First-principles data

ZnHfBi in P4/nmm, #129 | HSE06 hybrid DFT | DOS within ~0.2 eV of EF: 0.397 states/eV per atom
Fe2Co in P-3m1, -3% biaxial strain in the (0001) plane | r2SCAN meta-GGA | lowest Γ-point phonon frequency excluding acoustic modes (imaginary reported as negative): 229.8 1/cm
C5N4 in R3c, at 0.5 GPa | HSE06+D3 | cell parameter a: 8.798 angstrom | c-axis lattice parameter: 11.43 angstrom | volumetric mass density: 1.510 g cm⁻³ | ⟨dNN⟩: 1.184 angstrom | min. C–1NN distance: 1.147 angstrom | longest C–X distance (X = first-shell neighbor): 1.477 angstrom [measured: C5N4 (R3c) at ambient pressure: a = 9.062, c = 11.625 Å]
monoclinic HfMo2O8 in C2/c, #15, -1% (001) biaxial strain | r2SCAN+rVV10 | calculated energy band gap: 3.3 eV